Simulation summary

## ScTeBr (No. 12)
r2SCAN+D3(BJ) results
volumetric mass density: 3.998 g/cm³
mean nearest-neighbour (NN) spacing: 2.675 Å
unit-cell parameter a: 14.13 Å
unit cell dimension b: 4.466 Å
cell length c: 7.664 Å
conventional-cell β: 119.9 °

## VHfTaC3 (P-3m1)
HSE06 results
remark: doubtful: it includes the strain energy of another functional's geometry
formation energy from the elements: -0.75 eV per atom

## CaGa3Al (No. 107)
PET-OMAD-S (machine-learned potential) results
formation energy from the elements: -0.34 eV per atom

## MgZn2Ga3 (No. 65)
PET-OMat-S (machine-learned potential) results
bulk elastic modulus: 52 GPa

## SrPtCu4 (No. 187)
LDA results
electronic density of states near the Fermi level (within about 0.2 eV): 0.283 states/eV per atom

## 1T-TaS2, +2.4% biaxial strain parallel to (0001)
HSE06+D3(BJ) results
remark: without LO-TO splitting
highest-frequency Γ mode without LO–TO splitting: 391 1/cm
measured: unstrained TaS2 (2H, P63/mmc): highest zone-centre phonon = 404 cm⁻¹ (single crystal, 300 K, Raman spectroscopy)

## Ti3Ru (Immm), +1% biaxial strain in the (001) plane
r²SCAN results
lowest ω_opt(Γ) (< 0 if imaginary): 171.2 1/cm

## BaRh2O6 (No. 162), constrained to the CaRh2O6 lattice
rev-vdW-DF2 results
electronic density of states near the Fermi level (within about 0.2 eV): 0.601 states/eV per atom

## BaGeF6 (R-3)
LDA results
average electron effective mass: 0.63 mₑ

## FeCu2Ga4 (No. 139), -3% biaxial strain parallel to (100)
HSE06 results
electronic density of states near the Fermi level (within about 0.2 eV): 0.329 states/eV per atom
energy relative to the unstrained structure: 21.06 meV atom⁻¹
average in-plane normal stress (+ tensile, − compressive): -8.451 GPa

## Pd2Cu2Zn (I4/mmm)
PET-OMat-S (machine-learned potential) results
remark: without LO-TO splitting
highest-frequency Γ mode without LO–TO splitting: 212 1/cm

## HfZr3CN2 (No. 44)
AM05 results
electronic density of states near the Fermi level (within about 0.2 eV): 0.603 states/eV per atom